First-principles data

[MACE-MPA-0 (a learned potential that was trained on PBE), at its own relaxed structure and not DFT's] AuCl₃ (gold(III) chloride) (space group P2₁/c): cell volume per atom = 32.2 Å3/atom [experimental value: volume 26.81 Å³/atom (diffraction)]
[r2SCAN+D4] half-Heusler ZrCoSb: cell volume per atom = 18.5 Å3/atom
[r2SCAN0] orthorhombic iodine: cell volume per atom = 44.8 Å3/atom [experimental value: volume 42.63 Å³/atom (diffraction)]
[DFT (LDA)] Fe₂MnGa (space group Fm-3m): cell volume per atom = 10.7 Å3/atom
[PBE+U] ZnCr2O4 (space group Fd-3m): cell volume per atom = 10.7 Å3/atom [experimental value: volume 10.32 Å³/atom (298 K, diffraction)]
[rev-vdW-DF2] Fe₄O₅ (space group Cmcm): cell volume per atom = 9.7 Å3/atom [experimental value: volume 9.94 Å³/atom (diffraction)]
[LAK] mullite-type Bi₂Ga₄O₉: cell volume per atom = 13.5 Å3/atom [experimental value: volume 13.00 Å³/atom (diffraction)]
[DFT-PBEsol] Ba5Ta4O15 (space group P-3m1): cell volume per atom = 14.1 Å3/atom [experimental value: volume 14.23 Å³/atom (diffraction)]
[LAK] FeB-type YPt: cell volume per atom = 23.1 Å3/atom
[optB88-vdW] Re₂O₇ (rhenium(VII) oxide) (space group P2₁2₁2₁): cell volume per atom = 14.5 Å3/atom [experimental value: volume 14.38 Å³/atom (diffraction)]
[DFT-PBEsol] K₂Si₂O₅ (potassium disilicate) (space group Cc): cell volume per atom = 15.4 Å3/atom [experimental value: volume 15.15 Å³/atom (150 K, diffraction)]
[r2SCAN+rVV10] AgAlTe2 (space group I-42d): cell volume per atom = 30.2 Å3/atom [experimental value: volume 29.31 Å³/atom (diffraction)]